Simulation summary

Task: estimate the PET-OMat-S (machine-learned potential) result for matlockite-type BaFCl (under biaxial strain of +0.8% in the (001) plane).
Answer: volume per atom 24 Å^3/atom
As measured, unstrained BaFCl (P4/nmm) has a volume of 23.25 Å³/atom (diffraction).

Task: estimate the PBE result for CrCdSeTe in R3m.
Answer: magnetization M 1.0 Bohr magnetons per atom